DFT results

strontium molybdate in C2/m
functional: r2SCAN meta-GGA
atomic volume: 19.0 Å³/atom
expt.: SrMoO4 (I41/a): volume = 14.64 Å³/atom (298 K, diffraction)